At the SCAN level, Cr5Si (space group Cmmm) shows a density of electronic states g(E) within roughly 0.2 eV on either side of the Fermi level of 0.414 states/eV per atom.
According to PET-OMat-S (machine-learned potential), Mg4NiRhRu2Sb4 (space group I222) has an average volume per atom of 19.6 Å³/atom.
According to HSEsol, cubic Pt3Al (space group #221) (biaxially strained by +1% in the (111) plane) has a density of electronic states g(E) within roughly 0.2 eV on either side of the Fermi level of 0.511 states/eV per atom and a mean Fermi speed of 5.271 10⁵ m/s.
According to DFT (LDA), tetragonal RhGa2 (space group #123) has a density of electronic states g(E) within roughly 0.2 eV on either side of the Fermi level of 0.457 states/eV per atom and a mean Fermi speed of 6.940 10⁵ m/s.
At the mBEEF level, trigonal WNb2S4Se2 (space group #156) (biaxially strained by +1.5% in the (0001) plane) shows a density of electronic states g(E) within roughly 0.2 eV on either side of the Fermi level of 0.689 states/eV per atom.
According to AM05, AgHgPS4 (space group I-4) has a calculated band gap E_g of 1.40 eV. As measured, AgHgPS4 (Pc) has a band gap of 2.63 eV (optical band gap).
At the vdW-DF2 level, tetragonal Pd12In3Sn (space group #123) shows a density of electronic states g(E) within roughly 0.4 eV on either side of the Fermi level of 0.710 states/eV per atom.
According to DFT-r2SCAN, LaAu2InO4 (space group C2/m) has an electron band mass of 0.45 mₑ.